cubic NbV3 [Fm-3m] by PBEsol -> computed band gap 0.00 eV
tetragonal RbInTe2 [I4/mcm] by PBE0@PBE -> computed band gap 2.45 eV
δ′-NbN [P63/mmc] by WC -> computed band gap 0.00 eV [experiment: NbN (Fm-3m): band gap 0 eV (a metal, no gap)]
trigonal SrAl2Si2 [P-3m1] by PBE -> computed band gap 0.00 eV
D022 NbAl3 [I4/mmm] by revPBE -> computed band gap 0.00 eV [experiment: NbAl3 (phase not stated): band gap 0 eV (metallic, no gap)]
Nb2CSn MAX phase [P63/mmc] by LDA -> computed band gap 0.00 eV [experiment: band gap 0 eV (a metal, no gap)]
rhombohedral Ge2STe [R3m], (0001) in-plane biaxial strain of +0.5% by LDA -> computed band gap 0.54 eV
L12 YIn3 by r2SCAN+rVV10 -> computed band gap 0.00 eV [experiment: band gap 0 eV (a metal, no gap)]
fluorite-type SrCl2 [Fm-3m], (001) in-plane biaxial strain of +3% by HSE06@PBE -> computed band gap 6.29 eV [experiment: unstrained SrCl2 (Fm-3m): band gap 7.5 eV]
AlSb [F-43m] by GLLB-SC -> computed band gap 2.04 eV [experiment: band gap 1.6 eV (300 K)]
MgO by HSE06@PBE -> computed band gap 6.52 eV [experiment: band gap 7.8 eV (direct)]
cubic LiMgAs [F-43m], P = 5 GPa by HSE03 -> computed band gap 1.72 eV
rhombohedral MgZnSe2 [R-3m], (0001) in-plane biaxial strain of +2% by HSEsol -> computed band gap 1.10 eV
rhombohedral AlBNAs [R3m], P = 2 GPa by HSE06 -> computed band gap 0.95 eV
rhombohedral HfSiC2 [R3m] by r2SCANh -> computed band gap 2.08 eV
cubic Ba4SeO3 [Pm-3m] by HSE06@PBE -> computed band gap 2.97 eV